1. KGdS2 (R-3m), gap: HSE06, wavelength: 193, period: 100, width: 30, height: 150: r²SCAN with the gap of HSE06, with independent particles Re(ñ) of the film at 193 nm 2.36, extinction coefficient k of the film at 193 nm 0.89
2. HfGeSe3 (Pnma, orthorhombic): r²SCAN+rVV10 calculated band gap E_g 0.97 eV
3. GeTc2O6 (P-31m, trigonal): DFT-HSE06 calculated band gap E_g 2.93 eV
4. CsAg3Hg2SnAs4Te2Se10 (C2, monoclinic): r²SCAN+rVV10 net magnetic moment μ 0.00 μB per atom
5. NiHg (Pm-3m, cubic), (2 2 1)-oriented surface, non-spin-polarized: DFT-r2SCAN work function Φ 4.56 eV
6. TlNbSe3 (P21/c), temperature: 300: Boltzmann equation in r²SCAN+rVV10 r2SCAN BTE lattice thermal conductivity at room temperature, averaged over x, y and z 0.75 W/m·K, 300 K lattice thermal conductivity (LTC) in the lowest-κ direction from r2SCAN Boltzmann transport calculations 0.36 W/m·K, lattice thermal conductivity anisotropy ratio κ_max/κ_min at room temperature (BTE, r2SCAN) 4.17, average phonon broadening relative to mode frequency at room temperature from the BTE with the r2SCAN functional 5.00 %, wave-like tunneling fraction of the lattice thermal conductivity at room temperature from the Boltzmann transport equation with r2SCAN 18.00 %
7. W3Re2C2N (P-6m2, hexagonal): DFT-PBEsol density 17.62 g cm⁻³, Fermi-level density of states 0.36 per eV per atom
8. Nd3YN4 (I-43m, cubic), temperature: 300: Boltzmann equation in PET-OMat, on a structure that the potential relaxed and DFT didn't MLIP-BTE ⟨κ_lat⟩ at room temperature 3.03 W/m·K, largest eigenvalue of the κ_l tensor at room temperature (MLIP + BTE) 3.03 W/m·K, smallest principal value of the MLIP-based BTE lattice thermal conductivity tensor at room temperature 3.03 W/m·K, lattice thermal conductivity anisotropy ratio κ_max/κ_min at room temperature (BTE, machine-learned potential) 1.00, isotopically pure mean κ_L at room temperature (MLIP, BTE) 3.03 W/m·K, mean frequency-normalised phonon linewidth at room temperature from MLIP-based Boltzmann transport 4.99 %
9. β-MnS (F-43m, cubic): DFT-HSE06 calculated band gap E_g 3.36 eV
10. IrZn5 (P3m1, trigonal): DFT-PBEsol density 10.31 g cm⁻³, decomposition energy ΔE_d (compound minus competing phases) 17 meV/atom, Fermi-level density of states 0.31 per eV per atom
11. Ag2AuGe2Si3P6 (I-42m), temperature: 900, bands: hse06, carriers: holes, doping: 19: strained cells' stresses (r²SCAN) AMSET input longitudinal modulus 145 GPa
12. beta-B2O3 (Cmc21, orthorhombic), temperature: 300: Boltzmann equation in the hybrid HSE06 direction-averaged lattice thermal conductivity κ_lat at room temperature from the HSE06 phonon BTE 120.37 W/m·K, lowest principal lattice thermal conductivity (LTC) at room temperature from an HSE06 phonon BTE calculation 108.46 W/m·K, lattice thermal conductivity anisotropy ratio κ_max/κ_min at room temperature (BTE, HSE06) 1.17, average phonon linewidth as a percentage of frequency at room temperature from a BTE calculation at the HSE06 level 0.32 %, coherence fraction κ_C/κ_L at room temperature (HSE06, BTE) 0.29 % [measured: B2O3 (amorphous): thermal conductivity 0.58 W/(m K) (300 K)]
13. SiBCP (P3m1, trigonal), (11-21)-oriented surface: DFT-r2SCAN (remark: may be polar) surface energy σ 2.33 J/m^2
14. Ca2FeOsO6 (Cm, monoclinic), gap: own, wavelength: 589, thickness: 50: r²SCAN+U with independent particles and r²SCAN+U's gap polarization anisotropy of the absorption onset 0.08 eV, optical absorption coefficient α at 589 nm 18.45 per μm, theoretical maximum solar cell efficiency for a film 50 nm thick 20.5 %, ε_∞ (IPA) 7.19
15. Ca4NdO5 (I4/m, tetragonal): DFT-r2SCAN energy width ΔE of the transparent range above the lowest plasmon resonance 3.11 eV, width of the spectral range with hyperbolic behavior 0.00 eV, CIE 1976 a,b chroma 53, perceptual lightness L* 29, a* 50, b* 19
16. CdBr (P63/mmc, hexagonal), temperature: 300: Boltzmann equation in r²SCAN+rVV10 r2SCAN BTE lattice thermal conductivity at room temperature, averaged over x, y and z 1.32 W/m·K, 300 K lattice thermal conductivity (LTC) in the lowest-κ direction from r2SCAN Boltzmann transport calculations 0.65 W/m·K, lattice thermal conductivity anisotropy ratio κ_max/κ_min at room temperature (BTE, r2SCAN) 2.53, average phonon broadening relative to mode frequency at room temperature from the BTE with the r2SCAN functional 6.01 %, wave-like tunneling fraction of the lattice thermal conductivity at room temperature from the Boltzmann transport equation with r2SCAN 5.20 %
17. VO2F (Cc, monoclinic): r²SCAN+U cell volume per atom 12.2 A^3/atom
18. TlBi3Te2I6 (Pc, monoclinic): r²SCAN+rVV10 cell volume per atom 40.7 A^3/atom
19. Al8Ti8Ta5Nb3O48 (P1, triclinic): DFT-r2SCAN calculated band gap E_g 2.58 eV
20. DyBi (Fm-3m, cubic): phonons alone in r²SCAN, at 300 K electron mean free path λ at room temperature (r2SCAN) 31.1 nm
21. Be3SeS2 (Cc, monoclinic): DFT-r2SCAN lattice thermal conductivity along the most conductive direction at room temperature (BTE, r2SCAN) 56.94 W/m·K
22. MoTc4Si3 (Cmcm), (001) surface: DFT-r2SCAN work function Φ 4.21 eV
23. SrRhAl4Ge2 (P4/mmm, tetragonal): DFT-r2SCAN modulus of rigidity 55 GPa, Young's modulus 136 GPa
24. VMoMn2Si2 (P-62m, hexagonal): DFT-r2SCAN modulus of rigidity 108 GPa, Young's modulus 265 GPa
25. Ti2Ta (P6/mmm): DFT-r2SCAN density 8.67 g cm⁻³, decomposition energy ΔE_d (compound minus competing phases) 51 meV/atom, E_coh 5.73 eV per atom, Fermi-level density of states 0.76 per eV per atom
26. NaCuO2 (Pnnm): DFT-r2SCAN net magnetic moment μ 0.00 μB per atom
27. ScO (Fm-3m), (311) surface: DFT-r2SCAN work function Φ 2.86 eV
28. MoBS3 (P-3m1, trigonal): DFT-r2SCAN electronic dielectric permittivity ε_el (r2SCAN meta-GGA) 9.59
29. LaAuGe (P63mc, hexagonal): DFT-r2SCAN cell volume per atom 23.9 A^3/atom [measured: volume 23.45 Å³/atom (diffraction)]
30. PbPt2Al4O11 (P63mc, hexagonal): DFT-r2SCAN modulus of rigidity 97.3 GPa, Young's modulus 247 GPa
31. rutile PtO2: DFT-r2SCAN density 11.54 g cm⁻³, decomposition energy ΔE_d (compound minus competing phases) 38 meV/atom, E_coh 4.37 eV per atom, Fermi-level density of states 0.27 per eV per atom [measured: PtO2 (P-3m1): density 10.2 g/cm³]
32. TaCu3Po4 (Fmm2), temperature: 300: Boltzmann equation in PET-MAD, on a structure that the potential relaxed and DFT didn't MLIP-BTE ⟨κ_lat⟩ at room temperature 1.33 W/m·K, largest eigenvalue of the κ_l tensor at room temperature (MLIP + BTE) 1.65 W/m·K, smallest principal value of the MLIP-based BTE lattice thermal conductivity tensor at room temperature 1.02 W/m·K, lattice thermal conductivity anisotropy ratio κ_max/κ_min at room temperature (BTE, machine-learned potential) 1.61, isotopically pure mean κ_L at room temperature (MLIP, BTE) 1.33 W/m·K, mean frequency-normalised phonon linewidth at room temperature from MLIP-based Boltzmann transport 2.06 %